DFT results

compound & symmetry & case & expt. & method & remark & result \\
\hline
Co2NCl & P3m1 & - & - & DFT-PBE & doubtful & density of states within about 0.2 eV of the Fermi energy 0.951 states/eV per atom; average Fermi velocity 1.446 10⁵ m/s; spin polarization around the Fermi energy -39.62 %; max. atomic spin moment m_s 1.529 μ_B \\
rock-salt ZrN & Fm-3m & - & shear modulus 159 GPa (NaCl type), Young's modulus 510 GPa (fcc), C11 471 GPa (rock salt), C12 88 GPa (295 K, neutron scattering) & DFT (LDA) & - & density of states within about 0.2 eV of the Fermi energy 0.312 states/eV per atom; average Fermi velocity 10.80 10⁵ m/s; modulus of rigidity (Hill average) 164.6 GPa; Young's modulus (Voigt–Reuss–Hill average) 414.0 GPa; elastic stiffness constant C11 611.5 GPa; elastic stiffness constant C12 120.6 GPa \\
W3MoO12 & P4/mmm & -1% uniaxial strain along [001] & - & DFT-PBEsol & doubtful: the gap is so narrow that the bands may be inverted & direction-averaged hole mass m_h (harmonic mean) 1.775 m_0 \\
BaPbTi2O6 & Fm-3m & - & - & DFT-PBE & - & mean atomic volume 13 A^3/atom \\
cubic perovskite NaTaO3 & - & - & - & WC & doubtful & effective mass of electrons 0.39 m_0 \\
ilmenite-type LiNbO3 & - & - & LiNbO3 (R3c): smallest direct gap 3.8 eV (single crystal, optical absorption) & HSE06@PBE & - & computed smallest direct gap 5.866 eV \\
CoNiAl2 & P2_1 & -3% uniaxial strain along [100] & - & EAM (force field) & - & mean atomic volume 12 A^3/atom \\
InF3 & Pm-3m & on the lattice of ScF3 & unstrained InF3 (R-3c): band gap 8.2 eV & DFT-HSE06 & - & computed energy band gap 6.5 eV \\
Ti4ZnSnN2 & P-6m2 & - & - & PET-OMAD-S (machine-learned potential) & - & mean atomic volume 13 A^3/atom \\
CsCl-type MgAg & - & - & density 6.042 g/cm³ (single crystal, 298 K), a = 3.305 Å (CsCl type (B2)) & DFT-PBE & - & D_calc 5.923 g/cc; mean nearest-neighbor separation 2.887 Å; unit-cell parameter a 3.334 Å; average distance from the Ag site to its 8 nearest neighbors 2.887 Å \\
Cu3In5Sn3Sb & Amm2 & on the lattice of Au3In5Sn3Sb & - & DFT-PBEsol & - & density of states within about 0.4 eV of the Fermi energy 0.446 states/eV per atom \\
CdHgSTe & P3m1 & -1.2% uniaxial strain along [0001] & - & DFT-PBEsol & - & strain energy E_s 0.827 meV per atom; uniaxial stress σ (positive in tension) -0.699 GPa \\
InGaN2 & P-4m2 & - & - & MACE-MPA-0 (machine-learned potential) & - & bulk modulus B 121 GPa \\
rutile MgF2 & P4_2/mnm & -4.5% uniaxial strain along [100] & unstrained MgF2 (rutile, P42/mnm): highest zone-centre phonon 511.2 cm⁻¹ (single crystal, 300 K, Raman spectroscopy) & DFT-PBEsol & without LO-TO splitting & ω_max(Γ) 516 cm^-1 \\
WMoS4 & - & isolated sheet, -1.5% uniaxial strain along a shortest lattice vector & - & GFN1-xTB (tight binding) & doubtful & direction-averaged hole mass m_h (harmonic mean) 1.250 m_0 \\
Al2SeS & P-6m2 & P-6m2 order with 0% unlike pairs & - & DFT-HSE06 & doubtful: it includes the strain energy of another functional's geometry & energy difference ΔE with respect to the P-6m2 arrangement having 33% dissimilar-atom pairs -0.050 meV per atom \\